[DFT (r2SCAN)] LiMgPO4 (Cmcm): mass density = 3.10 g/cm3, cohesive energy E_c = 5.34 eV atom⁻¹
[r2SCAN+D4] dimorphite (As4S3) (Pnma, orthorhombic), (210) facet: surface energy σ = 0.14 J/m²
[DFT (r2SCAN)] Sr3Ni2Cu4P6 (I4/mmm): formation energy = -0.73 eV atom⁻¹
[r2SCAN+rVV10] hexagonal YInO3 (P6_3cm, hexagonal): mass density = 6.02 g/cm3, energy above the convex hull of competing phases = 4 meV atom⁻¹, cohesive energy E_c = 6.02 eV atom⁻¹
[HSE06+D3] chalcopyrite AgGaTe2: theoretical minimum direct energy gap = 1.39 eV, theoretical SOC-corrected band gap = 1.17 eV, mass density = 6.15 g/cm3, energy above the convex hull of competing phases = -19 meV atom⁻¹ [experimental value: band gap 1.32 eV (chalcopyrite, direct), band gap 1.36 eV, density 6.05 g/cm³ (chalcopyrite, X-ray)]
[hybrid DFT (HSE06)] TiNb3O6 (R-3, rhombohedral): theoretical band gap E_g = 1.37 eV
[DFT (r2SCAN)] BaSr2O3 (Immm, orthorhombic): theoretical minimum direct energy gap = 2.92 eV
[G0W0 with the Bethe-Salpeter equation (from r2SCAN)] Al4SnO8 (C2/m, monoclinic): theoretical optical energy gap from BSE on top of G0W0 = 5.96 eV, lowest direct exciton energy (G0W0+BSE) = 6.04 eV, theoretical electron–hole binding energy counted in the optical gap E_opt = 0.75 eV
[DFT (r2SCAN)] CuPS (Pnma, orthorhombic): mass density = 4.05 g/cm3, energy above the convex hull of competing phases = 3 meV atom⁻¹, cohesive energy E_c = 3.71 eV atom⁻¹
[DFT (r2SCAN)] B5H9 (I4mm, tetragonal): average volume per atom = 10.1 Å^3/atom [experimental value: volume 9.85 Å³/atom (diffraction)]
[DFT (r2SCAN)] Co2Al3 (P-3m1, trigonal): incompressibility = 125 GPa
[hybrid DFT (HSE06)] La2ZnPdO6 (P21/c): theoretical band gap E_g = 2.94 eV